DFT results

Ba₂In₂AsP [Pmn2₁] by PBEsol+D3 → mean density of states in a window of roughly ±0.4 eV centred on E_F 0.237 states/eV per atom
Mg₂Ag₃In (112̄0) [P3̄m1], film 9.4 angstroms in thickness by HSE06 hybrid DFT (remark: doubtful) → mean density of states in a window of roughly ±0.2 eV centred on E_F 0.366 states/eV per atom
Zr₂PdGe₂ (1 0 0) [P4/mbm], film 13.2 angstroms in thickness by v2-sregTM → mean density of states in a window of roughly ±0.2 eV centred on E_F 0.630 states/eV per atom
Ba₂Al₃GaO₈ [P3] by SOGGA11 → average electron effective mass 0.50 m_e
Mo5RuIrAl [Pmm2], neutral Mo-on-Ru antisite, 32-atom cell by rev-vdW-DF2 → mean density of states in a window of roughly ±0.4 eV centred on E_F 0.667 states/eV per atom
LaTi₂Zn₉ [C2/m], V_Ti⁰, cell size N_atoms = 36 by r2SCAN meta-GGA → mean density of states in a window of roughly ±0.4 eV centred on E_F 0.416 states/eV per atom, spin polarization P close to the Fermi level -3.22 %, total spin magnetic moment of the cell 6.846 μ_B, largest atomic spin magnetic moment 1.145 μ_B
NiCuAl2 [Fm-3m], (110) surface, 8.2 Å film by r2SCAN meta-GGA (remark: doubtful) → mean density of states in a window of roughly ±0.2 eV centred on E_F 0.350 states/eV per atom
Ca₂MgSbBi [Cmc2₁] by DFT (PBEsol) → average volume per atom 29.4 A^3/atom
BaLa₂Pt (112̄0) [R3̄m], film 8.4 angstroms in thickness by r2SCAN meta-GGA → mean density of states in a window of roughly ±0.2 eV centred on E_F 1.673 states/eV per atom
PbZr₃O₇ [P2₁/m], P_O (site 6 of 7), substitution level 1/28 by BLYP (remark: doubtful: it includes the strain energy of another functional's geometry) → ΔE_sub 7.74 eV
Au₂Sb (112̄0) [P6₃/mmc], film 8.3 angstroms in thickness by rev-vdW-DF2 (remark: doubtful) → mean density of states in a window of roughly ±0.2 eV centred on E_F 0.504 states/eV per atom
Al₂Ga₂PAs₂Sb [P1] by PBE0 (remark: doubtful: it includes the strain energy of another functional's geometry) → Ga₄PAs₂Sb–Al₄PAs₂Sb mixing energy (I4̄ endmembers as reference) 2.652 meV/atom
Pd8In [I4/mmm], (110) surface, 11.8 Å film by DFT (PBEsol) → mean density of states in a window of roughly ±0.2 eV centred on E_F 1.273 states/eV per atom
baddeleyite (ZrO₂) by HSE06 hybrid DFT → length of lattice vector a 5.152 angstrom, unit-cell parameter b 5.202 angstrom, lattice constant c 5.323 angstrom; vs measured: a = 5.147, b = 5.204, c = 5.313 Å (X-ray powder diffraction, on the paper's own axes)
TiGa₂F₈ (0 1 0) [C2/m], film 3.4 angstroms in thickness by HISS+SOC → calculated bandgap 4.77 eV
In3NPSb [Cm], neutral In vacancy (site 5 of 6), 36-atom cell by r2SCAN meta-GGA → largest displacement magnitude among host-lattice atoms 0.617 angstrom
LiCdPSe₄ (1 0 0) [I4̄], film 6.2 angstroms in thickness by r2SCAN+D3(BJ) → surface energy 0.36 J m⁻²
TaSn2 [P6422], (0001) surface, 12.3 Å film by DFT (PBEsol) → surface energy 1.42 J m⁻²
Pt₂B [P6₃/mmc], Mg_Pt, substitution level 1/16 by r2SCAN meta-GGA → mean density of states in a window of roughly ±0.4 eV centred on E_F 0.389 states/eV per atom
NiHgF₆ [R3̄], Ga_Hg, substitution level 1/4 by DFT (PBEsol) → total spin magnetic moment of the cell 1 μ_B, largest atomic spin magnetic moment 0.267 μ_B
Nb₂Rh₂AsP [P2₁/m] by HSE06 hybrid DFT → E_form -0.98 eV per atom
BeSnPAs [Cc], V_As⁰, cell size N_atoms = 32 by DFT (PBEsol) → calculated widest gap in the density of states around E_F 0.357 eV, calculated E_gap (HOMO-LUMO) 0.000 eV
FrCrSe2, (11-20) film, about 8 Å thick (on the ordered crystal's own axes) by HSE06 hybrid DFT → calculated bandgap 1.14 eV
WC-type RuB, In_Ru, substitution level 1/18 by optB86b-vdW → mean density of states in a window of roughly ±0.4 eV centred on E_F 0.340 states/eV per atom